First-principles data

| crystal | space group | system | theory | result | lab value |
|---|---|---|---|---|---|
| GeSiO4 | Cm | Cm order with 75% unlike pairs | PBE | unit-cell parameter a 9.901 Å; lattice parameter b 10.51 Å; c 5.138 Å; D_calc 2.383 g cm⁻³; average nearest-neighbor distance 1.672 Å | - |
| Sb₄SSeTe₄ | C2/m, No. 12 | external pressure of 4 GPa | PBE+D3(BJ) | unit-cell parameter a 18.86 Å; lattice parameter b 4.072 Å; c 7.046 Å; D_calc 6.855 g cm⁻³; average nearest-neighbor distance 2.895 Å; avg. NN distance at the Sb site (6 neighbors) 2.911 Å | - |
| TiSi₂O₆ | C2, No. 5 | under biaxial strain of -2.4% in the (001) plane | PBEsol | unit-cell parameter a 9.181 Å; lattice parameter b 4.825 Å; c 5.681 Å; D_calc 2.640 g cm⁻³; average nearest-neighbor distance 1.653 Å; distance from titanium to the closest atom in its first coordination shell 1.806 Å | - |
| ordered GeS₁.₅Se₀.₅ | P3m1, No. 156 | external pressure of 1 GPa | PBE+D3(BJ) | unit-cell parameter a 3.446 Å; c 11.34 Å; D_calc 4.563 g cm⁻³; average nearest-neighbor distance 2.441 Å; avg. NN distance at the Ge site (6 neighbors) 2.450 Å | - |
| HfPtSe₄ | P2/m, No. 10 | external pressure of 4 GPa | PBE+D3(BJ) | unit-cell parameter a 5.628 Å; lattice parameter b 3.701 Å; c 5.945 Å; D_calc 9.258 g cm⁻³; average nearest-neighbor distance 2.562 Å; distance from platinum to the closest atom in its first coordination shell 2.528 Å | - |
| cubic germanium monotelluride | - | - | PBEsol | unit-cell parameter a 5.904 Å; D_calc 6.462 g cm⁻³; average nearest-neighbor distance 2.952 Å | a = 5.986 Å (diffraction), density 6.14 g/cm³ (halite) |
| Nb2MnC2 | P4/mbm | - | PBE | unit-cell parameter a 5.955 Å; c 3.115 Å | - |
| Pt2Pd2GeSi | Cm | - | r²SCAN | unit-cell parameter a 7.264 Å; lattice parameter b 3.956 Å; c 13.41 Å; D_calc 12.21 g cm⁻³; average nearest-neighbor distance 2.454 Å; β angle of the conventional unit cell 96.60 deg | - |
| In₂SbBi | P4mm, No. 99 | under biaxial strain of +1.2% in the (110) plane | PBE+D3(BJ) | unit-cell parameter a 4.890 Å; c 4.838 Å; D_calc 8.046 g cm⁻³; average nearest-neighbor distance 3.081 Å; distance from indium to the closest atom in its first coordination shell 3.068 Å; distance from In to its farthest first-shell neighbor 3.859 Å | - |
| Cu₃Ag₃Sn₂ | P4mm, No. 99 | external pressure of 5 GPa | PBE | unit-cell parameter a 3.289 Å; c 12.21 Å; D_calc 9.450 g cm⁻³; average nearest-neighbor distance 2.738 Å; distance from copper to the closest atom in its first coordination shell 2.691 Å; distance from Cu to its farthest first-shell neighbor 3.289 Å | - |
| 1T'-molybdenum ditelluride | - | under biaxial strain of -1.6% in the (001) plane | PBE+D3(BJ) | unit-cell parameter a 6.234 Å; lattice parameter b 3.415 Å; c 13.56 Å; D_calc 8.099 g cm⁻³; average nearest-neighbor distance 2.725 Å; distance from tellurium to the closest atom in its first coordination shell 2.697 Å | MoTe2 (1T' monoclinic, P21/m): a = 6.339, b = 3.466, c = 13.844 Å (X-ray diffraction, on the paper's own axes); unstrained MoTe2 (β, monoclinic, P21/m): density 7.67 g/cm³ |
| NiFe | C2/m | - | PBE | unit-cell parameter a 9.357 Å; lattice parameter b 2.509 Å; c 4.378 Å; D_calc 8.373 g cm⁻³; average nearest-neighbor distance 2.502 Å; β angle of the conventional unit cell 117.8 deg | NiFe (tetrataenite, P4/mmm): density 8.275 g/cm³ (calculated from cell) |
| Sn₂CSi | P3m1, No. 156 | external pressure of 4.5 GPa | PBE | unit-cell parameter a 3.835 Å; c 6.522 Å; D_calc 5.546 g cm⁻³; average nearest-neighbor distance 2.296 Å; avg. NN distance at the C site (4 neighbors) 2.275 Å | - |
| SnCSi6 | P-42m | -0.5% biaxial strain in the (001) plane | PBE | unit-cell parameter a 5.351 Å; c 5.277 Å; D_calc 3.288 g cm⁻³; average nearest-neighbor distance 2.171 Å; distance from silicon to the closest atom in its first coordination shell 2.023 Å; distance from Si to its farthest first-shell neighbor 2.373 Å | - |
| Ru₃Ga₄ | C2/m, No. 12 | under biaxial strain of -0.5% in the (100) plane | PBEsol | unit-cell parameter a 11.72 Å; lattice parameter b 4.047 Å; c 5.072 Å; D_calc 8.564 g cm⁻³; average nearest-neighbor distance 2.516 Å; distance from gallium to the closest atom in its first coordination shell 2.516 Å | - |
| WNiSi4 | R-3m | at 2.5 GPa | PBEsol | unit-cell parameter a 3.693 Å; c 21.57 Å; D_calc 6.939 g cm⁻³; average nearest-neighbor distance 2.328 Å; avg. NN distance at the W site (8 neighbors) 2.551 Å | - |
| WMoS2Se2 | P-6m2 | -0.5% uniaxial strain along [1-100] | r2SCAN+D3(BJ) | unit-cell parameter a 3.223 Å; c 12.70 Å; D_calc 7.276 g cm⁻³; average nearest-neighbor distance 2.463 Å; distance from molybdenum to the closest atom in its first coordination shell 2.412 Å; distance from Mo to its farthest first-shell neighbor 2.416 Å | - |
| Li₂MgSi₂O₆ | R3̄, No. 148 | - | PBE | unit-cell parameter a 5.067 Å; c 15.72 Å; D_calc 2.712 g cm⁻³; average nearest-neighbor distance 1.720 Å | - |
| PbPd₃S₄ | Pmmm, No. 47 | - | LDA | unit-cell parameter a 3.441 Å; lattice parameter b 3.620 Å; c 13.07 Å; D_calc 6.676 g cm⁻³; average nearest-neighbor distance 2.348 Å | - |
| β-quartz silicon dioxide | - | under biaxial strain of +2.4% in the (0001) plane | PBE | unit-cell parameter a 5.230 Å; c 5.425 Å; D_calc 2.329 g cm⁻³; average nearest-neighbor distance 1.630 Å; distance from oxygen to the closest atom in its first coordination shell 1.630 Å; distance from O to its farthest first-shell neighbor 1.630 Å | unstrained SiO2 (β-quartz, P6222): a = 5.01, c = 5.47 Å, density 2.533 g/cm³ |
| In2SeS | P3m1 | at 3 GPa | PBE+D3(BJ) | unit-cell parameter a 3.880 Å; c 15.69 Å; D_calc 5.532 g cm⁻³; average nearest-neighbor distance 2.567 Å; distance from sulfur to the closest atom in its first coordination shell 2.519 Å; distance from S to its farthest first-shell neighbor 2.520 Å | - |
| AuInSbCl | R3m | at 1.5 GPa | PBE | unit-cell parameter a 4.233 Å; c 20.90 Å; D_calc 7.204 g cm⁻³; average nearest-neighbor distance 2.805 Å; avg. NN distance at the In site (6 neighbors) 3.033 Å | - |
| hcp tin | - | external pressure of 4.5 GPa | PBE | unit-cell parameter a 3.328 Å; c 5.337 Å; D_calc 7.703 g cm⁻³; average nearest-neighbor distance 3.288 Å; distance from tin to the closest atom in its first coordination shell 3.288 Å; distance from Sn to its farthest first-shell neighbor 3.328 Å | Sn (phase not stated) at ambient pressure: density 7.3 g/cm³ (293 K, higher of two allotrope values) |
| K₃NaTe₂O₆ | P3̄, No. 147 | - | r²SCAN | unit-cell parameter a 6.116 Å; c 6.775 Å; D_calc 3.719 g cm⁻³; average nearest-neighbor distance 2.145 Å | - |
| CaCu2O4 | I41/a | -3% biaxial strain in the (001) plane | r²SCAN | unit-cell parameter a 5.546 Å; c 9.573 Å; D_calc 5.215 g cm⁻³; average nearest-neighbor distance 1.906 Å; distance from calcium to the closest atom in its first coordination shell 2.391 Å; distance from Ca to its farthest first-shell neighbor 2.407 Å | - |
| YLuN₂ | P4/mmm, No. 123 | - | LDA | unit-cell parameter a 3.350 Å; c 4.736 Å; D_calc 9.118 g cm⁻³; average nearest-neighbor distance 2.368 Å | - |
| damiaoite (PtIn₂) | - | - | PBEsol | unit-cell parameter a 6.373 Å; D_calc 10.90 g cm⁻³; average nearest-neighbor distance 2.760 Å | a = 6.35 Å (C1 (fluorite or antifluorite type)), density 10.94 g/cm³ (damiaoite, given as specific gravity) |
| Sc₆Co₇Al₁₆ | Fm3̄m, No. 225 | - | PBE | unit-cell parameter a 12.06 Å | - |
| B20 MnSi | P213 | - | PBEsol | unit-cell parameter a 4.483 Å; D_calc 6.119 g cm⁻³; average nearest-neighbor distance 2.267 Å; distance from manganese to the closest atom in its first coordination shell 2.267 Å; distance from Mn to its farthest first-shell neighbor 2.750 Å | a = 4.557 Å (cubic), density 5.88 g/cm³ |
| IrSn2 | Fm-3m | - | PBEsol | unit-cell parameter a 6.337 Å; D_calc 11.21 g cm⁻³; average nearest-neighbor distance 2.744 Å; distance from iridium to the closest atom in its first coordination shell 2.744 Å; distance from Ir to its farthest first-shell neighbor 2.744 Å | a = 6.338 Å (fluorite type) |
| SnGeSSe | Pmc21 | +0.5% uniaxial strain along [001] | rev-vdW-DF2 | unit-cell parameter a 3.954 Å; lattice parameter b 4.322 Å; c 11.25 Å; D_calc 5.224 g cm⁻³; average nearest-neighbor distance 2.532 Å; distance from tin to the closest atom in its first coordination shell 2.696 Å | - |
| PbSnSbCl | R3m, No. 160 | - | PBEsol | unit-cell parameter a 4.460 Å; c 20.67 Å; D_calc 6.758 g cm⁻³; average nearest-neighbor distance 3.048 Å; distance from chlorine to the closest atom in its first coordination shell 3.088 Å; distance from Cl to its farthest first-shell neighbor 3.176 Å | - |